When a sheet of platinum disulfide (space group P$\bar{3}$m1) (3 layers) is calculated with HSE03, the computed minimum direct band gap is 1.599 eV.
We ran SevenNet-l3i5 (machine-learned potential) on the ZrTi$_2$(11$\bar{2}$0) surface (space group P$\bar{6}$m2) (4.7 Å film) and found that its γ$_{surf}$ is 1.1 J m⁻².
When NbW3Te8 (space group Pm) is calculated with PBE+D3(BJ), the length of lattice vector a is 6.364 Å, the b-axis length is 3.505 Å and the length of lattice vector c is 13.29 Å.
We ran DFT-PBE on the (010) surface of NbRu3Al2 (space group Cmmm) (12.7 Å film) and found that its density of states within about 0.2 eV of the Fermi energy is 0.446 states/eV per atom.
We ran DFT-PBEsol on ordered In$_{0.2}$Al$_{0.2}$Ga$_{0.6}$Sb (space group Pm) and found that its density is 5.314 g/cm³, its nearest-neighbor distance averaged over all atoms is 2.665 Å, its average bond length from Ga to its 4 closest atoms is 2.668 Å and its average bond length from Al to its 4 closest atoms is 2.680 Å.
When NaNbSeS (space group P$\bar{6}$m2) is calculated with PET-MAD-S 1.6 (machine-learned potential), the mean atomic volume is 19 Å^3/atom.
We ran PW91 on the WC-type zirconium monosulfide(11$\bar{2}$0) surface (3.5 Å film) and found that its vacuum work function is 4.1 eV.
When the (10-10) surface of ZrN (space group P63/mmc) (11.0 Å film) is calculated with DFT-PBE, the density of states within about 0.2 eV of the Fermi energy is 0.368 states/eV per atom.
When the ordered AlP$_{0.25}$As$_{0.5}$Sb$_{0.25}$(11$\bar{2}$0) surface (space group R3m) (6.1 Å film) is calculated with DFT-PBEsol, the vacuum work function is 5.0 eV.
When the RuCo$_2$(0001) surface (space group P$\bar{3}$m1) (6.2 Å film) is calculated with DFT-PBE, the γ$_{surf}$ is 2.3 J m⁻².
When the cubic indium phosphide(110) surface (space group F$\bar{4}$3m) (8.4 Å film) is calculated with HSE06@PBE, the ionization potential is 5.6 eV. Measurements on the (110) surface of InP (F-43m) find an ionisation energy of 5.69 eV ((110) face, photoelectric threshold).
When substitutional B on the C site in silicon carbide (space group I4/mmm) (under +2% of biaxial strain in the (001) plane, 1 in 16) is calculated with PET-MAD-S 1.6 (machine-learned potential), the ΔE$_{sub}$ is 0.9 eV.
When the fergusonite yttrium niobate(010) surface (16.4 Å film) is calculated with DFT-PBEsol, the E$_{vac}$ − E$_{CBM}$ is 3.8 eV.
We ran SevenNet-0 (machine-learned potential) on a neutral Au vacancy defect (2-fold site) in tetragonal CsAuCl$_3$ perovskite (space group I4/mmm) (30-atom cell, from the pure elements) and found that its formation energy E$_f$ is 1.1 eV.
When CsKGeF$_6$ (space group P3m1) is calculated with DFT-PBEsol, the density is 3.816 g/cm³, the nearest-neighbor distance averaged over all atoms is 2.057 Å, the length of lattice vector a is 5.873 Å and the average bond length from K to its 12 closest atoms is 3.035 Å.
When the Si$_2$CGe(100) surface (space group Pmn2$_1$) (8.5 Å film) is calculated with DFT (LDA), the ionization potential is 4.9 eV.